When triclinic Fe4AsPO11 in P1 is calculated with SevenNet-l3i5 (machine-learned potential) (remark: not the ground state), the atomic volume is 11.5 Å³/atom.
When Ga3Al2As5 in I-4m2 is calculated with r2SCAN, the atomic volume is 22.8 Å³/atom.
When tetragonal BaMnRuP2 in I-4m2 is calculated with SevenNet-l3i5 (machine-learned potential), the atomic volume is 19.5 Å³/atom.
In experiments on TlS (I4/mcm), the volume is 25.76 Å³/atom (diffraction). We ran PET-OMAD-S (machine-learned potential) on TlSe-type TlS and found that its atomic volume is 25.2 Å³/atom.
In the lab, PrCoGe (P4/nmm) shows a volume of 19.67 Å³/atom (diffraction). We ran MACE-MPA-0 (machine-learned potential) on PrCoGe in P4/nmm and found that its atomic volume is 20.4 Å³/atom.
We ran r2SCAN on Au6Sn2Bi in C2/c and found that its atomic volume is 22.0 Å³/atom.
When Zr6N5O in C2/m is calculated with MACE-MPA-0 (machine-learned potential), the atomic volume is 12.4 Å³/atom.
When FeBi2F8 in C2/m is calculated with HSE06, the atomic volume is 14.9 Å³/atom.